formula	space group	case	observed	theory	remark	result
perovskite YGaO3	#62	Hf incorporated on the Y sublattice, 12.5% Hf doping	-	vdW-DF3-opt1	-	computed largest energy gap near the Fermi level 3.645 eV; computed energy gap between occupied and unoccupied states 0.000 eV
Y6Sc6ON11	#2	near configuration	-	HSE06	-	computed largest energy gap near the Fermi level 1.045 eV; computed energy gap between occupied and unoccupied states 0.000 eV
H4Pb2CuO4Cl2	P4mm	S substituting for Cl (1-fold site), 1 in 4	-	MN15	-	computed largest energy gap near the Fermi level 2.834 eV; computed energy gap between occupied and unoccupied states 2.834 eV; total spin moment per cell 3 Bohr magnetons; largest single-site spin moment (m_max) 0.752 Bohr magnetons
Al3B2N5	#160	neutral N monovacancy (site 2 of 5), 40-atom host supercell	-	HSE06	-	computed largest energy gap near the Fermi level 1.080 eV; computed energy gap between occupied and unoccupied states 0.000 eV
In2Ga4P3As3	#1	neutral As antisite on the In site (next to 2 As and 2 P), 24-atom host supercell	-	HSEsol	-	computed largest energy gap near the Fermi level 0.291 eV; computed energy gap between occupied and unoccupied states 0.291 eV
In2Ga4PAs5	#8	neutral In monovacancy (next to 2 As and 2 P), 36-atom host supercell	-	r²SCAN	-	computed largest energy gap near the Fermi level 0.757 eV; computed energy gap between occupied and unoccupied states 0.000 eV
2H-AgAlO2	-	Se incorporated on the O sublattice, site fraction 1/16	undoped AgAlO2 (orthorhombic β, Pna21): band gap 2.95 eV	SCAN0	-	computed largest energy gap near the Fermi level 3.293 eV; computed energy gap between occupied and unoccupied states 3.293 eV
Ga7P6As	R3m	Ge substituting for Ga (site 6 of 7), 1 in 21	-	r²SCAN+rVV10	-	computed largest energy gap near the Fermi level 1.179 eV; computed energy gap between occupied and unoccupied states 0.000 eV
CdZnSSe	#25	Li incorporated on the Zn sublattice (site 2 of 3), site fraction 1/6	Cd0.5Zn0.5S0.5Se0.5 (wurtzite, P63mc): band gap 2.45 eV (film, 300 K, optical transmission)	HSE06	-	computed largest energy gap near the Fermi level 2.058 eV; computed energy gap between occupied and unoccupied states 0.000 eV
ReSTe	#119	-	-	HSE06	-	computed largest energy gap near the Fermi level 0.545 eV; computed energy gap between occupied and unoccupied states 0.545 eV
akimotoite (MgSiO3)	-	Re incorporated on the Si sublattice, site fraction 1/8	undoped MgSiO3 (enstatite, Pbca): band gap 8.8 eV (300 K, normal-incidence specular reflectance)	DD-r²SCANH	-	computed largest energy gap near the Fermi level 5.700 eV; computed energy gap between occupied and unoccupied states 5.700 eV; total spin moment per cell 3 Bohr magnetons; largest single-site spin moment (m_max) 2.764 Bohr magnetons
Cs2PoBr6	Fm-3m	neutral Br vacancy, 36-atom cell	-	PBEsol	-	computed largest energy gap near the Fermi level 1.381 eV; computed energy gap between occupied and unoccupied states 0.388 eV
scheelite-type YVO4	-	Bi incorporated on the Y sublattice, 25% Bi doping	undoped YVO4 (I41/amd): band gap 3.8 eV	AM05	-	computed largest energy gap near the Fermi level 2.684 eV; computed energy gap between occupied and unoccupied states 2.684 eV
Mg3CdZn4O8	#156	-	-	TASK	-	computed largest energy gap near the Fermi level 1.706 eV; computed energy gap between occupied and unoccupied states 1.706 eV
CaSnAs2O8	C2/m	neutral As vacancy, 48-atom cell	-	HSE06	-	computed largest energy gap near the Fermi level 2.054 eV; computed energy gap between occupied and unoccupied states 2.054 eV; total spin moment per cell 1 Bohr magnetons; largest single-site spin moment (m_max) 0.351 Bohr magnetons
KFeCr2O8	#12	-	-	LDA	not the ground state	computed largest energy gap near the Fermi level 0.387 eV; computed energy gap between occupied and unoccupied states 0.387 eV
post-titanite CaGe2O5	-	Na incorporated on the Ca sublattice, site fraction 1/4	-	HSE06	-	computed largest energy gap near the Fermi level 3.579 eV; computed energy gap between occupied and unoccupied states 0.515 eV; total spin moment per cell 1 Bohr magnetons; largest single-site spin moment (m_max) 0.388 Bohr magnetons
α-TeO2	-	Na incorporated on the Te sublattice, 12.5% Na doping	undoped TeO2 (P41212): optical gap 3.5 eV	PBEsol	doubtful	computed largest energy gap near the Fermi level 0.312 eV
HfO2	Pca21	Sn substituting for Hf, 1 in 8	undoped HfO2 (phase not stated): band gap 5.68 eV (approximate value)	HISS	-	computed largest energy gap near the Fermi level 6.684 eV; computed energy gap between occupied and unoccupied states 6.684 eV
SrSnP2O8	#147	neutral H interstitial, 36-atom host supercell	undoped SrSnP2O8 (phase not stated): optical gap 3.76 eV (UV absorption edge, UV-Vis absorption)	r²SCAN	-	computed largest energy gap near the Fermi level 2.778 eV; computed energy gap between occupied and unoccupied states 0.612 eV
SnGe3SeTe3	R3m	neutral Ge vacancy (site 3 of 3), 32-atom cell	-	LDA	-	computed largest energy gap near the Fermi level 0.522 eV; computed energy gap between occupied and unoccupied states 0.000 eV
delafossite AgInO2	#166	Si incorporated on the Ag sublattice, site fraction 1/7	undoped AgInO2 (3-layer polytype, R-3m): band gap 2.1 eV (powder, diffuse reflectance)	SOGGA11	-	computed largest energy gap near the Fermi level 0.420 eV; computed energy gap between occupied and unoccupied states 0.000 eV
HgZn4S2Te3	R3m	neutral S vacancy (site 2 of 2), 40-atom cell	-	HSE06	-	computed largest energy gap near the Fermi level 0.756 eV; computed energy gap between occupied and unoccupied states 0.756 eV
HgZn7S8	P3m1	neutral Zn vacancy (site 2 of 7), 48-atom cell	-	HSE06	-	computed largest energy gap near the Fermi level 1.799 eV; computed energy gap between occupied and unoccupied states 0.000 eV
MgCd2Hg2Te5	#22	Se incorporated on the Te sublattice (next to 4 Hg), site fraction 1/15	-	HSE06	-	computed largest energy gap near the Fermi level 0.992 eV; computed energy gap between occupied and unoccupied states 0.992 eV
BaCuSb	#194	-	-	HSEsol	-	computed largest energy gap near the Fermi level 0.301 eV; computed energy gap between occupied and unoccupied states 0.301 eV
Ga3AlP4	P3m1	neutral Ga-on-P antisite (site 3 of 8), 48-atom cell	-	N12-SX	doubtful: the moment doesn't fit the electron count, so bands are partly filled on this k-mesh	computed largest energy gap near the Fermi level 0.828 eV; computed energy gap between occupied and unoccupied states 0.000 eV; total spin moment per cell 0.998 Bohr magnetons; largest single-site spin moment (m_max) 0.206 Bohr magnetons
HfTiGe2O8	Imm2	neutral O vacancy (site 2 of 4), 24-atom cell	-	DD-RSH-CAM	-	computed largest energy gap near the Fermi level 2.953 eV; computed energy gap between occupied and unoccupied states 2.953 eV
Sn4PtS10	#164	-	-	RS-DDH+SOC	-	computed largest energy gap near the Fermi level 1.585 eV; computed energy gap between occupied and unoccupied states 1.585 eV
InAlPSb	#26	-	-	HSE06	-	computed largest energy gap near the Fermi level 1.058 eV; computed energy gap between occupied and unoccupied states 1.058 eV
InGa4AlSb6	#3	neutral In antisite on the Ga site (site 2 of 2), 24-atom host supercell	-	r²SCANh	-	computed largest energy gap near the Fermi level 0.975 eV; computed energy gap between occupied and unoccupied states 0.975 eV
CsRb2Au3As2	#166	-	-	DD-RSH-CAM	-	computed largest energy gap near the Fermi level 2.121 eV; computed energy gap between occupied and unoccupied states 2.121 eV